Computed values

[WC] hexagonal Mg₃CdB₈ (magnesium cadmium boride) (P6/mmm, hexagonal): computed band gap = 0.00 eV
[MACE-MPA-0 (machine-learned potential)] orthorhombic As₂O₁₂PY₃ (C222, orthorhombic) (remark: doubtful: the cell and its end members may not have kept one structure): energy of mixing from YPO4 and YAsO4 in the P6222 structure = 2.126 meV/atom
[DFT-PBEsol] AuCu2Sn3 (P-3m1), Ge substituting for Sn (site 2 of 3), 1 in 18: density of states within about 0.4 eV of the Fermi level = 0.321 states/eV per atom
[PBEsol+DMFT] tetragonal rutile O₂V(110) surface, 6.4 Å film: largest lasting moment of a d shell in the paramagnet = 0.749 μB, largest instantaneous moment of a d shell = 1.632 μB, mass enhancement of the quasiparticles = 2.431
[DFT (r2SCAN)] tetragonal Sc-Mn-Cu compound Sc₅MnCu₄ (P4/mmm, tetragonal): volume = 17.4 Å³/atom
[DFT (r2SCAN)] rhombohedral Ti-Mo-Pt-Al compound Ti₃Mo₃PtAl (R3, rhombohedral), Cd on the Al site, 1 in 4: lattice constant a = 7.075 Å, lattice constant c = 8.688 Å, mean distance from the doped site to its 12 nearest neighbours = 2.867 Å, change in volume per atom = 0.819 %
[r²SCAN+D3(BJ)] Sc4GeCBi (P21/m), neutral C vacancy, 28-atom cell, from the pure elements: defect formation energy = 2.36 eV
[r²SCAN+SOC] tetragonal Zr-Au-Ga compound Zr₄AuGa(101) surface (P4/mcc, tetragonal), 6.3 Å film: computed band gap = 0.00 eV
[hybrid DFT (HSE06)] Ca2Sc2Sb2P (I4/mmm), (100) surface, 7.2 Å film (remark: doubtful: it includes the strain energy of another functional's geometry): surface energy = 0.68 J/m2
[r²SCAN+D3(BJ)+SOC] Ag3Zn3In (P63/m), neutral Zn-on-Ag antisite, 28-atom cell (remark: doubtful): density of states within about 0.4 eV of the Fermi level = 0.225 states/eV per atom
[DFT (LDA)] beta′-MoO₃, Lu on the Mo site (site 1 of 2), 1 in 8 (remark: doubtful: it includes the strain energy of another functional's geometry): substitution energy = 3.30 eV
[DFT (r2SCAN)] hexagonal BeSTe₂Zn₂(101̄0) surface (P6₃mc, hexagonal), 10.4 Å film: ionization energy = 5.26 eV
[DFT (r2SCAN)] trigonal SnSi₃ (tin silicide) (P3m1, trigonal), As on the Sn site (site 2 of 2), 1 in 8: lattice constant a = 4.015 Å, lattice constant c = 13.27 Å, mean distance from the doped site to its 4 nearest neighbours = 2.447 Å, change in volume per atom = -1.508 %
[HISS] orthorhombic Ti₅Ge (titanium germanide) (Cmmm, orthorhombic): computed band gap = 0.00 eV
[DFT (r2SCAN)] hexagonal ZrSe (zirconium selenide) (P6₃/mmc, hexagonal): bulk modulus = 124 GPa
[hybrid DFT (HSE06)] orthorhombic CdVO₃ (cadmium vanadium oxide) (Pnma, orthorhombic), (100) facet, 7.1 Å film: largest spin moment on one atom = 0.782 μB
[hybrid DFT (HSE06)] LaAgO (P4/nmm), (100) surface, 12.0 Å film (remark: doubtful): work function = 2.12 eV
[HISS] Hf4SiC2 (P21/m), neutral Si vacancy, 28-atom cell: density of states within about 0.4 eV of the Fermi level = 0.329 states/eV per atom
[vdW-DF3-opt1] tetragonal Rh-Au compound RhAu₈(100) surface (I4/mmm, tetragonal), 8.6 Å film: work function = 5.35 eV
[MS-PBEl] L10 FeNi, vanadium on the Ni site, 25% V (remark: doubtful): density of states within about 0.4 eV of the Fermi level = 0.777 states/eV per atom, spin polarisation near the Fermi level = -50.75 %, net spin moment of the cell = 10.02 μB, largest spin moment on one atom = 2.590 μB
[HSEsol] Fe2Pt3 (Fdd2), (100) surface, 4.6 Å film: density of states within about 0.2 eV of the Fermi level = 0.385 states/eV per atom, spin polarisation near the Fermi level = -16.65 %, largest spin moment on one atom = 3.653 μB
[hybrid DFT (HSE06)] tetragonal Br₅ClHfRb₂ (I4mm, tetragonal), neutral Rb-site vacancy, 36-atom cell (remark: doubtful: the cell's symmetry or starting geometry may have kept it from a lower structure): computed gap between filled and empty levels = 0.000 eV
[DFT (r2SCAN)] triclinic Cd₄S₅TeZn₂ (P1, triclinic), Sb on the S site (site 5 of 5), 1 in 10 (remark: doubtful): net spin moment of the cell = 0.333 μB, largest spin moment on one atom = 0.080 μB
[r²SCAN+D3(BJ)] orthorhombic As₂Se₃ (Pnma, orthorhombic): volume = 24.7 Å³/atom; vs measured: As2Se3 (P21/c): volume 25.93 Å³/atom (diffraction)